RPBE predicts that the (110) surface of Ir2Al3 (I4/mmm) has a DFT (RPBE) adsorption energy for C* of 2.92 eV, a CH3 adsorption energy (RPBE) of 0.95 eV and an energy of adsorption of C minus that of CH3 using the Hammer–Hansen–Nørskov revised PBE (RPBE) functional of 1.97 eV.

HSE06 predicts that ZnO2 (Pa-3) has a computed Eg of 4.47 eV. In the lab, ZnO2 (Pa-3) shows a band gap of 4.5 eV (nanostructure, optical measurement).

r2SCAN gives MgAl6O10 (Cm) a total magnetic moment per atom of 0.00 μ_B/atom.

r2SCAN predicts that monoclinic CuMo2O7 (P2/c, No. 13) has a total magnetic moment per atom of 0.00 μ_B/atom.

r2SCAN gives TiNi2Cu (Pmmn) (remark: 41% if the elements aren't told apart) a surface area fraction of the dominant form on the equilibrium crystal shape of 34 %.

r2SCAN predicts that rhombohedral CoMo17N36 (R3m, No. 160) has a ΔEf of -0.32 eV per atom.

r²SCAN+D4 predicts that orpiment (diarsenic trisulfide) (P2_1/c, No. 14) has a mean atomic volume of 24.0 Å3/atom. As measured, it has a volume of 23.38 Å³/atom (diffraction).

r2SCAN predicts that orthorhombic Ce3Ge4Mn4 (Immm, No. 71) (remark: the magnetic order is undecided) has a maximum local moment m_max of 3.80 Bohr magnetons, a saturation magnetization of 0.00 T and an abs(P(EF)) of 0.00 %.

r2SCAN predicts that orthorhombic BaGa3LaO7 (Cmm2, No. 35) has a total magnetic moment per atom of 0.00 μ_B/atom.

r2SCAN predicts that orthorhombic MgO3Zn2 (Immm, No. 71) has a total magnetic moment per atom of 0.00 μ_B/atom.

r²SCAN+rVV10 predicts that orthorhombic LiCN (lithium cyanide) (Pnma, No. 62) has a computed Eg of 5.57 eV.

r2SCAN gives monoclinic Sc2Te4Zr (C2/m, No. 12) an elongation of the Wulff shape of 1.02, a flatness of the crystal's equilibrium form of 2.43, a surface area fraction of the dominant form on the equilibrium crystal shape of 55 %, an area-weighted mean surface energy from the Wulff construction of 0.39 J/m², a formation energy ΔEf for a 5 nm crystallite of -1.192 eV per atom and a particle sphericity from the Wulff construction of 0.77.

r2SCAN predicts that LaNiAl4 (Pmma) has a computed Eg of 0.00 eV.

the study of adsorption in HSE06 (starting from r²SCAN's structures) gives cubic CsO3Pa(100) surface (Pm-3m, No. 221) an adsorption energy E_ads of CO calculated with the HSE06 hybrid functional of -0.24 eV.

r2SCAN gives the point defect V(N)[0] in tetragonal Al2CdGeN4 (I-42m, No. 121) (remark: unsure) a vacancy-induced change in total magnetic moment of 0.00 Bohr magnetons.

r²SCAN+rVV10 gives ScNi4Zn (F-43m) a shear modulus μ of 78 GPa and an E-modulus of 204 GPa.

r2SCAN predicts that Tl2GeS3 (P-1) has a total magnetic moment per atom of 0.00 μ_B/atom.

r2SCAN gives orthorhombic Ag3BaIn3 (Pmmn, No. 59) a total magnetic moment per atom of 0.00 μ_B/atom.

r2SCAN gives orthorhombic Ag2Bi2La (Cmcm, No. 63) (remark: with spin-orbit coupling) a formation energy with respect to competing phases of 32 meV per atom.

r²SCAN+rVV10 gives orthorhombic AlCdCuTe3(011) surface (C222_1, No. 20) an E_vac − E_VBM of 5.16 eV.

r2SCAN predicts that hexagonal strontium monoaluminate (P6_3, No. 173) has a K0 of 88 GPa.

r2SCAN gives cubic InNb3(221) surface (Pm-3n, No. 223) a γ_surf of 2.08 J/m².

r2SCAN gives orthorhombic CaGa2S4 (calcium gallium sulfide) (Cccm, No. 66) an ε∞ (r2SCAN) of 5.17.

r²SCAN with spin-orbit coupling, ΔSCF scaled to measurement gives La6Ga11TaO28 (C2) a Bi³⁺ A-band absorption energy of 4.06 eV.